Calculated properties

Mg2Ti3 [R-3m]
functional: PET-OMat-S (machine-learned potential)
VRH shear modulus G: 20.87 GPa
aggregate Young's modulus Y (VRH): 56.10 GPa
stiffness matrix element C11: 103.6 GPa
stiffness matrix element C12: 29.29 GPa
stiffness matrix element C13: 41.00 GPa
stiffness matrix element C33: 110.8 GPa

Al2As3Ga2Sb [C2], (001) in-plane biaxial strain of -3%
functional: GFN1-xTB (tight binding)
E_strain: 12.15 meV atom⁻¹
average in-plane normal stress (+ tensile, − compressive): -2.793 GPa

AlGaOs [I4mm]
functional: WC
remark: doubtful: the gap is so narrow that the bands may be crossed or inverted
computed band gap: 0.1 eV

AgLaNi4 [F-43m]
functional: PET-OMat-S (machine-learned potential)
incompressibility: 120 GPa

O4SrY2 [Cmcm]
functional: HSE06 hybrid DFT
computed band gap: 4.7 eV
experiment: O4SrY2 (Pnma): band gap = 6.1 eV (vacuum-ultraviolet reflectance)

NbPd2Ti [P4/mmm]
functional: DFT (PBEsol)
enthalpy of formation: -0.4 eV per atom

AgSnTi [F-43m]
functional: rev-vdW-DF2
remark: not the ground state
total magnetic moment per atom: 0.2 μB per atom

Fe2Hf3Ni [P4/mmm], uniaxially strained by +3% along [100]
functional: OFR2
remark: doubtful
E_strain: 9.820 meV atom⁻¹

AsBeHSr [P3m1]
functional: r2SCAN meta-GGA
a: 4.003 angstrom
unit cell dimension c: 4.726 angstrom
volumetric mass density: 4.369 g/cm³
average nearest-neighbour interatomic distance: 1.916 angstrom

CaF2 [Pnma]
functional: HSE06 hybrid DFT
computed band gap: 9.9 eV
experiment: CaF2 (Fm-3m): band gap = 11.8 eV (indirect)

Al3RuTa2 [R-3m], same cell size and shape as Hf2RuAl3
functional: DFT (PBEsol)
out-of-plane (c-axis) ρλ product: 17.85 10⁻¹⁶ Ω m²

ordered Hg0.75Zn0.25Te [Pm], uniaxially strained by -1.2% along [100]
functional: Stillinger-Weber (force field)
remark: without LO-TO splitting
highest Γ-point phonon frequency: 256 cm^-1

ClFILu [R3m]
functional: r²SCAN+D3(BJ)
enthalpy of formation: -2.9 eV per atom

RuTi3 [Cmcm]
functional: DFT (PBEsol)
near-Fermi-level density of states (DOS, window half-width ≈ 0.2 eV): 1.010 states/eV per atom
VRH shear modulus G: 60.07 GPa
aggregate Young's modulus Y (VRH): 160.3 GPa
Poisson's ratio (Voigt–Reuss–Hill average): 0.334
v_L (polycrystal): 6.000 km/s
aggregate shear-wave velocity V_S: 2.993 km/s

BiNbO6Sr2 [R-3]
functional: r2SCAN meta-GGA
volumetric mass density: 6.425 g/cm³
average nearest-neighbour interatomic distance: 2.129 angstrom
a: 6.006 angstrom
unit cell dimension c: 14.22 angstrom
average Sr-site bond length (3 nearest neighbors): 2.488 angstrom

HfNiSi3Zr [Amm2]
functional: WC
near-Fermi-level density of states (DOS, window half-width ≈ 0.2 eV): 0.594 states/eV per atom

Si5Sn [I-4m2]
functional: DFT (PBEsol)
stiffness matrix element C33: 133.3 GPa
stiffness matrix element C44: 60.82 GPa
Poisson's ratio (Voigt–Reuss–Hill average): 0.240
calculated Vickers hardness (empirical relation): 7.728 GPa
v_L (polycrystal): 6.801 km/s
aggregate shear-wave velocity V_S: 3.975 km/s

Y2Se2S [P-1]
functional: r2SCAN meta-GGA
remark: doubtful
effective mass of electrons: 0.43 m_e

AuLa2Si2Zn [P-6m2]
functional: WC
near-Fermi-level density of states (DOS, window half-width ≈ 0.2 eV): 0.891 states/eV per atom

LaN4Zr3 [Cmmm]
functional: r2SCAN meta-GGA
atomic volume: 13 Å3/atom

CTiV [P3m1], (3,3) superlattice
functional: TM
remark: doubtful: the cell isn't fully relaxed
near-Fermi-level density of states (DOS, window half-width ≈ 0.4 eV): 0.792 states/eV per atom

Ag2PbTe4Zn [I-42m], at a pressure of 3 GPa
functional: r²SCAN+SOC
atomic volume: 31 Å3/atom

Sc4Te3 [R-3m]
functional: rVV10
lowest zone-centre optic mode frequency (negative when imaginary): 61.74 cm^-1

N3VZr2 [Immm]
functional: MACE-MPA-0 (machine-learned potential)
incompressibility: 223 GPa